1. Hf2TaTiO8 (Pm, no. 6): MACE-MPA-0 (machine-learned potential) V/N 11 Å³/atom
2. Nb4ZrSe9Te (P3m1, no. 156): PBE+D3(BJ) density 6.666 g/cm3, ⟨dNN⟩ 2.624 Å, unit-cell edge length a 3.497 Å, lattice parameter c 30.60 Å, average nearest-neighbor distance at the 6-coordinate Nb site 2.627 Å
3. AgNbO3 (P4/mbm): r2SCAN density 6.801 g/cm3, ⟨dNN⟩ 2.097 Å, unit-cell edge length a 5.534 Å, lattice parameter c 3.966 Å, minimum Ag–neighbor distance d_min 2.530 Å; vs measured: a = 5.582, c = 3.959 Å (tetragonal P4/mbm, 733 K); AgNbO3 (perovskite type): density = 6.782 g/cm³ (X-ray cell volume)
4. Ti2Ru4PtAl3 (R3m), -1.5% uniaxial strain along [0001]: r2SCAN unit-cell edge length a 4.301 Å, lattice parameter c 25.81 Å, density 9.350 g/cm3, ⟨dNN⟩ 2.552 Å, min. Ru–1NN distance 2.491 Å, distance from Ru to its farthest first-shell neighbor 3.043 Å
5. ordered Sn0.5Ge0.25Si0.25O2 (I-4, no. 82): AM05 (remark: doubtful: it includes the strain energy of another functional's geometry) formation energy from the elements -1.9 eV/atom
6. ordered MoSe0.5S1.5, nanosheet: r2SCAN calculated energy band gap 1.9 eV
7. InGaAl2Se6 (R3): HSE06@PBE calculated Eg^dir 1.123 eV
8. CaCdSi2O6 (C2/c), on the lattice of CaZnSi2O6: PBE0 calculated Eg^dir 6.829 eV
9. Cu2HgSiTe4 (Ama2, no. 40): LDA bulk modulus 59 GPa
10. ZrPtSi (F-43m, no. 216): r2SCAN formation energy from the elements -1.1 eV/atom
11. Hg2Mg5S6Te (R3m, no. 160): PBEsol V/N 25 Å³/atom
12. BiSbCl (Cm): r2SCAN+D3(BJ) calculated Eg^dir 0.482 eV
13. YGe2InTe5 (P3m1, no. 156), (0001) plane strained biaxially by -2%: rev-vdW-DF2 out-of-plane strain normal to (0001) 1.576 %
14. LiMg2 (P-6m2): LDA density of states within about 0.2 eV of the Fermi energy 0.432 states/eV per atom, ΔE relative to P-3m1 -10.56 meV/atom
15. ReFeAs (P-62m, no. 189), under 10 GPa: r2SCAN (remark: doubtful) V/N 13 Å³/atom
16. ordered Cd0.5Hg0.5Se (P-4m2, no. 115), (001) plane strained biaxially by -1.5%: PBE E_strained − E_unstrained 1.765 meV/atom, average in-plane stress (tensile positive) -0.602 GPa
17. ordered Hf0.25Zr0.5Ti0.25O2 (P2, no. 3), +2.25% [010]/[001] shear strain: PBEsol calculated Eg^dir 2.988 eV
18. ordered Ge0.75Si0.25 (R-3m, no. 166), (0001) plane strained biaxially by +1%: GFN1-xTB (tight binding) minimum optical phonon frequency ω_min at the Γ point (imaginary modes negative) 46.11 cm-1
19. Ga3Al3NP5 (Cm, no. 8), +1% [010] uniaxial strain: PBE (remark: doubtful: the gap is so narrow that the bands may be crossed or inverted) calculated energy band gap 0.1 eV
20. ZnB4Ge (Pmmm, no. 47), under 3 GPa: LDA calculated energy band gap 0.0 eV
21. ordered Na0.5Li0.5TaO3 (R32, no. 155): PBEsol V/N 11 Å³/atom
22. tungsten trioxide (Pm-3m, no. 221), (110) plane strained biaxially by -0.75%: PBEsol (remark: without LO-TO splitting) highest optical phonon frequency at Γ 589 cm-1
23. seifertite (silica): HSE06 calculated Eg^dir 7.844 eV; vs measured: SiO2 (P42/mnm): optical gap = 8.75 eV (single crystal, 290 K, optical absorption threshold)
24. GaAl2 (I4/mmm, no. 139), under 7.5 GPa: WC density of states within about 0.2 eV of the Fermi energy 0.364 states/eV per atom
25. AlB3N4 (Imm2), at 1 GPa: PBEsol+D3(BJ) electron effective mass m* 0.60 m_0
26. arsenic telluride, nanosheet, ε_biax = +1.6% in plane: r2SCAN+D3(BJ) ionization potential 5.0 eV
27. ordered InSe0.75S0.25 (P3m1, no. 156), +2.4% biaxial strain parallel to (0001), zero out-of-plane strain: PBE+D3(BJ) E_strained − E_unstrained 8.353 meV/atom, average in-plane stress (tensile positive) 1.865 GPa
28. Ni3Al5 (P4/mmm, no. 123), (001) plane strained biaxially by -2%: PET-MAD-S 1.6 (machine-learned potential) V/N 13 Å³/atom
29. KBaF3 (Pm-3m, no. 221): r2SCAN (remark: doubtful) hole eff. mass (directional harmonic avg.) 1.829 m_0
30. InAsAl2P4 (P3m1, no. 156): GFN1-xTB (tight binding) V/N 22 Å³/atom
31. CuZnGaSb2 (Pmmm): PET-MAD-S 1.6 (machine-learned potential) formation energy from the elements 0.2 eV/atom
32. LiAuTa2O6 (R3): PBEsol formation energy from the elements -2.2 eV/atom